DFT results

Calculations on copper iron disulfide (CuFeS2) (space group No. 122) with GGA-PBEsol yield a longitudinal speed of sound of 4.92 km/s, a transverse speed of sound of 2.15 km/s and a Debye temperature of 280 K. In experiments on it, the longitudinal speed of sound is 4.72 km/s (tetragonal chalcopyrite, ceramic, 300 K, ultrasonic 5 MHz transducer), the transverse speed of sound is 2.536 km/s (tetragonal chalcopyrite, ceramic, 300 K, ultrasonic 5 MHz transducer) and the Debye temperature is 319 K (tetragonal chalcopyrite, ceramic, 300 K, from elastic constants, derived from ultrasonic sound velocities).
Calculations on MAX-phase Ti2GeC with r2SCAN+rVV10 yield a longitudinal speed of sound of 7.58 km/s, a transverse speed of sound of 4.54 km/s and a Debye temperature of 632 K. Measurements on it find a Debye temperature of 728 K (211 MAX phase, from elastic constants).